Simulation summary

Calculations on lanthanum aluminate (I4/mcm, no. 140) (biaxially strained by +2% in the (001) plane) with PBE0@PBE yield a theoretical smallest direct gap of 6.206 eV. Experiment gives unstrained LaAlO3 (perovskite, R-3c) a band gap of 5.6 eV. With DFT (LDA), we obtain for SnHgS2 (R-3m, no. 166) a density of states within about 0.2 eV of the Fermi level of 0.267 states/eV per atom, a mean Fermi velocity of 5.699 10⁵ m/s, a shear modulus (Hill average) of 13.72 GPa, a Young's modulus (Hill average) of 38.87 GPa, an elastic constant C11 of 102.3 GPa and an elastic constant C12 of 68.04 GPa. With DFT-PBE, we obtain for η-AuSn4 (Ccce) (-1.2% biaxial strain in the (100) plane) a density of states within about 0.2 eV of the Fermi level of 0.440 states/eV per atom, an energy relative to the unstrained cell of 1.645 meV/atom and a mean in-plane stress, positive in tension of -0.987 GPa. Calculations on ZrTaN2 (P-6m2, no. 187) (-1.5% strain applied along the [11-20] axis) with DFT-PBE yield a lattice constant c of 5.601 Å, a density of 11.07 g/cm³, a mean distance to the nearest neighbour of 2.222 Å, a shortest distance from Zr to its first shell of neighbours of 2.289 Å, a longest distance from Zr to its first shell of neighbours of 2.301 Å and a mean transverse strain of 0.356 %. With PBE+D3, we obtain for Au3Br2I (I4/mmm, no. 139) (remark: doubtful: it includes the strain energy of another functional's geometry) an energy of formation of 0.02 eV/atom. With PET-MAD-S 1.6 (machine-learned potential), we obtain for InAl7P8 (R3m) a shear modulus (Hill average) of 44.31 GPa, a Young's modulus (Hill average) of 111.7 GPa, an elastic constant C11 of 144.9 GPa, an elastic constant C12 of 48.41 GPa, an elastic constant C13 of 38.56 GPa and an elastic constant C33 of 158.5 GPa. Calculations on HfSnSi2O8 (P2, no. 3) (biaxially strained by -1% in the (010) plane) with DFT-PBE yield a volume of 11.2 Å³/atom. Calculations on Mn3Ni3BiP2 (P-6, no. 174) with DFT-PBE yield an energy of formation of -0.23 eV/atom. Calculations on wurtzite ZnTe (P63mc) with DFT-PBE (remark: without LO-TO splitting) yield a top optical phonon of 171 cm-1. In the lab, ZnTe (F-43m) shows a highest zone-centre phonon of 176.8 cm⁻¹ (inelastic neutron scattering at room temperature). With DFT-PBE, we obtain for Ba2ZrTiO6 (P4mm) (remark: doubtful) a mean electron mass of 0.72 m_e. Calculations on PdFe5 (P-6m2, no. 187) (constrained to the PdNi5 lattice) with DFT-PBEsol yield a net moment of 2.17 μB/atom. With DFT-PBE, we obtain for Co6ZrSiGe5 (P6mm, no. 183) (under 10 GPa) a volume of 12.5 Å³/atom. With DFT-PBEsol, we obtain for a two-dimensional crystal of NiClI (in-plane strain: +1.2%, biaxial) (remark: doubtful) an electron affinity of 4.79 eV. With PET-OMAD-S (machine-learned potential), we obtain for orthorhombic MnAl6 (biaxially strained by +0.75% in the (001) plane) a volume of 15.1 Å³/atom. Calculations on GeSi4C5 (R3m, no. 160) with GFN1-xTB (tight binding) yield a volume of 11.7 Å³/atom. Calculations on fcc silver with DFT-r2SCAN yield a volume of 17.3 Å³/atom. When it is measured, the volume is 17.06 Å³/atom (diffraction). Calculations on SnGe3Si2N8 (Pm, no. 6) (biaxially strained by +2% in the (001) plane) with DFT-PBEsol (remark: doubtful) yield a hole mass (harmonic mean over directions) of 1.487 m_e. With vdW-DF-cx, we obtain for SrPbTi2O6 (P4/mmm, no. 123) (biaxially strained by -2% in the (001) plane) a theoretical smallest direct gap of 2.018 eV. With PET-MAD-S 1.6 (machine-learned potential), we obtain for Ta2NbW2C5 (R-3m) an elastic constant C44 of 194.9 GPa, a Poisson's ratio (Hill average) of 0.282, a longitudinal speed of sound in a polycrystal of 5.895 km/s, a transverse speed of sound in a polycrystal of 3.250 km/s and an elastic Debye temperature of 487.2 K. Calculations on Sc2InN3 (C2/m) with DFT-PBEsol yield a volume of 11.7 Å³/atom. With PBE+D3(BJ), we obtain for W2S3Se (P3m1, no. 156) an energy of formation of -0.85 eV/atom. With DFT-PBEsol, we obtain for AlNbO4 (P-4m2) (remark: doubtful) a mean electron mass of 0.70 m_e. Calculations on Co15Au4Sb (P4/mmm, no. 123) with DFT-PBE yield a volume of 12.8 Å³/atom. With DFT-r2SCAN, we obtain for nickel tungstate (P2/c, no. 13) a largest spin moment on one atom of 1.680 μB. Experiment gives NiWO4 (P2/c) an ordered moment of 2.25 μB (single crystal, for Ni, single-crystal neutron diffraction).